Computed values

| compound | space group | method | elastic constant C$_{33}$ [GPa] | elastic constant C$_{44}$ [GPa] | elastic constant C$_{66}$ [GPa] | experimental value |
|---|---|---|---|---|---|---|
| 2H-AlN | - | vdW-DF3-opt2 | 362 | 113 | 125 | C33 = 390 GPa (wurtzite, 300 K), C44 = 118 GPa (hexagonal, single crystal, 298 K), C66 = 131 GPa (single crystal, ultrasonic pulse-echo) |
| NaClO$_{3}$ | P2$_{1}$3, no. 198 | DFT (PBEsol) | 49.8 | 11.8 | 11.8 | C44 = 11.56 GPa (single crystal) |
| zircon-type VErO$_{4}$ | - | RPBE | 280 | 43.2 | 21.4 | C33 = 313 GPa (Brillouin scattering), C44 = 50.1 GPa (Brillouin scattering), C66 = 17.7 GPa (Brillouin scattering) |
| antifluorite Na$_{2}$S | Fm$\bar{3}$m, no. 225 | r2SCAN meta-GGA | 58.3 | 21.0 | 21.0 | C44 = 21.3 GPa (antifluorite) |
| stibnite Sb$_{2}$S$_{3}$ | - | DFT-LDA | 68.1 | 35.5 | 11.5 | - |
| spinel Cr$_{2}$CdSe$_{4}$ | - | vdW-DF-cx | 93.0 | 32.4 | 32.4 | - |
| alpha-Sr$_{3}$P$_{2}$O$_{8}$ | R$\bar{3}$m, no. 166 | PBE+D3 | 191 | 42.9 | 43.5 | - |
| B2 NiTi | - | optB88-vdW | 180 | 43.5 | 43.5 | C44 = 40 GPa (B2) |
| chalcopyrite GaAgSe$_{2}$ | - | rev-vdW-DF2 | 62.9 | 16.6 | 24.9 | C33 = 70.7 GPa (inelastic neutron scattering), C44 = 21.2 GPa (inelastic neutron scattering), C66 = 24.7 GPa (inelastic neutron scattering) |
| perovskite KZnF3 | Pm-3m | PBE0 | 132 | 35.9 | 35.9 | C44 = 38.1 GPa |
| zinc blende GaP | F$\bar{4}$3m, no. 216 | r2SCAN+D3 | 145 | 74.5 | 74.5 | C44 = 71.6 GPa (cubic, single crystal, 298 K) |
| body-centered cubic Mo | - | r2SCANh | 520 | 117 | 117 | C44 = 111 GPa (single crystal, 298 K) |